BInSb2 in P-4m2, -2% isotropic strain within the (001) plane
functional: DFT (PBE)
volume: 26 Å³ per atom

ordered CdTe0.5Se0.5 in P-4m2, -2.4% isotropic strain within the (110) plane
functional: Stillinger-Weber (force field)
volume: 30 Å³ per atom

CCa4I2Te in C2/m
functional: DFT (PBE)
volume: 30 Å³ per atom

cubic tin dioxide in Pa-3
functional: DFT (PBEsol)
volume: 11 Å³ per atom
observed: SnO2 (P42/mnm): volume = 11.92 Å³/atom (diffraction)